crystal; space group; system; method; remark; result; experimental value
As1 Ca2 K2 P1; P4mm; -; vdW-DF3-opt1; -; heat of formation -0.9 eV per atom; -
Mo1 N2; Fd-3m; -; TPSS; -; calculated smallest direct gap 0.290 eV; -
WC-type TaC; P-6m2; -; LDA; without LO-TO splitting; ω_max(Γ) 529 1/cm; -
B1 Nb1 O4; F-43m; +1% (001) biaxial strain; r²SCAN; -; "crystal density 2.526 g/cc; average distance from each atom to its closest neighbor 1.524 Å; shortest center-to-vertex distance in the O coordination polyhedron 1.462 Å; maximum first-shell bond length around oxygen 1.462 Å; strain perpendicular to the (001) plane -1.421 %"; unstrained B1 Nb1 O4 (zircon type, I41/amd): density = 5.27 g/cm³ (X-ray density)
S3 Si1 Zn1; R-3; -; LDA; doubtful: it relaxed to a cell whose proportions differ from the given one's by over 8%; B0 98 GPa; -
Nb2 Pt1; I4/mcm; +1.6% (001) biaxial strain; MS-PBEl; -; calculated bandgap 0.0 eV; unstrained Nb2 Pt1 (P42/mnm): band gap = 0 eV (a metal, no gap)
Ca2AsF; Pmmn; -; r²SCAN; -; "average ε∞ 5.837; long-wavelength index of refraction (isotropic average) 2.416"; -
As1 B2 In2 Sb3; Pmm2; -; GGA-PBEsol; -; heat of formation 0.4 eV per atom; -
Ba3 O8 Ta2; R-3m; -; GGA-PBEsol; -; "Voigt–Reuss–Hill shear modulus 25.52 GPa; Hill Young's modulus EH 68.79 GPa; elastic stiffness c11 96.62 GPa; elastic stiffness c12 43.65 GPa; elastic stiffness c13 64.37 GPa; elastic stiffness c33 187.7 GPa"; -
Mn1 O3 Pt1; R-3; -; GGA-PBEsol; -; magnetization M 0.0 μ_B/atom; -
PbCl4; I-42m; -; LDA; -; volume 27 Å^3/atom; PbCl4 (C2/c): volume = 30.40 Å³/atom (150 K, diffraction)
Ge1 Sb4 Si1 Zn2; I-4; -; r²SCAN+D3(BJ); -; heat of formation 0.0 eV per atom; -
Ba2SrBr6; P-62m; -; PBE0; -; calculated bandgap 5.5 eV; -
Fe3 Mn5 N2; I4/mmm; -; LDA; -; calculated bandgap 0.0 eV; -
Ag1 Cl7 Cs2; I4/mmm; -; MACE-MPA-0 (machine-learned potential); -; "Voigt–Reuss–Hill shear modulus 5.20 GPa; Hill Young's modulus EH 13.63 GPa; elastic stiffness c11 17.50 GPa; elastic stiffness c12 13.27 GPa; elastic stiffness c13 1.24 GPa; elastic stiffness c33 42.89 GPa"; -
Cl6 Cs1 In1 K2; R-3; -; GGA-PBEsol; -; "elastic stiffness c44 6.11 GPa; highest zone-center phonon frequency of the computed cell 264.3 1/cm; formation energy referenced to the R-3 phases of K3InCl6 and Cs3InCl6 10.93 meV atom⁻¹; ν_VRH 0.334; longitudinal wave velocity of the polycrystalline aggregate 2.998 km/s; polycrystalline shear wave velocity 1.498 km/s"; -
Ca1 H6 Ir1 K1; F-43m; -; GGA-PBEsol; -; "ν_VRH 0.282; longitudinal wave velocity of the polycrystalline aggregate 3.932 km/s; polycrystalline shear wave velocity 2.168 km/s; ΘD (elastic) 318.2 K"; -
Cl1 Cs1 H1 Rb1; R3m; +0.8% (0001) biaxial strain; r²SCAN; -; "E(ε) − E(0) 0.248 meV atom⁻¹; average in-plane stress (tensile positive) 0.142 GPa"; -
Cd1 Hg1 Mg2 Se4; Pm; +1.5% (100) biaxial strain; r²SCAN; without LO-TO splitting; ω_max(Γ) 288 1/cm; -
Se2 Sn1; R-3m; -; rVV10; -; "D(E) averaged from about 0.2 eV below to about 0.2 eV above EF 0.275 states/eV per atom; average band velocity magnitude at EF 2.776 10⁵ m/s"; -
Hg1 La2 Pt2; Immm; -; r²SCAN; doubtful: it relaxed to a cell whose proportions differ from the given one's by over 8%; B0 85 GPa; -
Cs1 F5 Pb2; I4/mmm; -1.6% strain applied along the [100] axis; r²SCAN; -; calculated smallest direct gap 4.171 eV; -
Al1 As1 B3 P3; Pmm2; -; GGA-PBEsol; -; volume 14 Å^3/atom; -
Nb1 Pt2 Ru4 Ta1; I4/mmm; -; SevenNet-0 (machine-learned potential); -; "Voigt–Reuss–Hill shear modulus 54.72 GPa; Hill Young's modulus EH 154.3 GPa; elastic stiffness c11 380.9 GPa; elastic stiffness c12 238.9 GPa; elastic stiffness c13 253.6 GPa; elastic stiffness c33 331.1 GPa"; -
Co1 Sc1 Si1; P4/nmm; -; PBEsol+DMFT; -; "largest long-lived d-shell local moment in the paramagnetic state 0.093 Bohr magnetons; largest instantaneous d-shell moment m_inst 1.373 Bohr magnetons; quasiparticle mass enhancement 1.108"; -
ordered GaP0.6As0.4; R3m; -; r²SCAN+rVV10; -; calculated smallest direct gap 1.562 eV; GaP0.6As0.4 (alloy, F-43m): smallest direct gap = 2.16 eV (polycrystal, 1e+17 carriers per cm³, 300 K, electroreflectance)
Al1 B2 Rh2; I4/mmm; -; GGA-PBEsol; -; volume 11 Å^3/atom; -
MgGeO3; P21/m; -; r²SCAN+D3(BJ); -; heat of formation -2.4 eV per atom; MgGeO3 (phase not stated): formation enthalpy = -1208.3 kJ/mol, or -2.5046 eV/atom (298 K)
F1 Ge1 La1 N2; Cmcm; -; GGA-PBEsol; -; volume 15 Å^3/atom; -
Al1 Na1 O4 V1; I-4; -; GGA-PBEsol; -; magnetization M 0.1 μ_B/atom; -
C2 Si1 Ti1; R3m; -; r²SCAN; without LO-TO splitting; ω_max(Γ) 827 1/cm; -
Sb2STeSe; P2/m; -; HSE06+D3(BJ); -; calculated bandgap 0.3 eV; -